First-principles data

crystal  symmetry  method  volume [Å³/atom]  observed
chlorine monoxide (ClO)  No. 2  r2SCAN+D4  20  -
Hf2Zr3O10  I4/mmm  r2SCAN meta-GGA  11  -
NaRu2O4  No. 2  r2SCAN+rVV10  12  -
Ni3HgGeS2  No. 166  r2SCAN meta-GGA  16  -
ZnPdF6  No. 148  r2SCAN+rVV10  12  volume = 12.10 Å³/atom (diffraction)
MoRu3Ga2  No. 164  r2SCAN meta-GGA  14  -
Fe2UO6  No. 12  r2SCAN meta-GGA  12  -
strontium metasilicate (SrSiO3)  No. 8  GGA-PBE  15  SrSiO3 (C2/c): volume = 14.87 Å³/atom (293 K, diffraction)
NaTl2AlF6  Fm-3m  r2SCAN meta-GGA  14  -
LuHf3N5  No. 8  r2SCAN+rVV10  13  -
Sr3Tb2Si3O12  No. 230  HSE06 hybrid DFT  13  -
LaIr2PtIn4  No. 123  r2SCAN meta-GGA  22  -